Computed values

TiCl4 (P21/c) was studied in rVV10, where its lattice constant a equals 9.520 Å, its lattice constant b equals 6.379 Å, its lattice constant c equals 9.532 Å and its cell angle β equals 102.12 degrees.
HoPO4 (I41/amd) was studied in revPBE+D3 (remark: without LO-TO splitting), where its highest zone-center phonon frequency equals 1032 cm-1. In experiments on HoPO4 (I41/amd), the highest zone-centre phonon is 1055 cm⁻¹ (295 K, micro-Raman).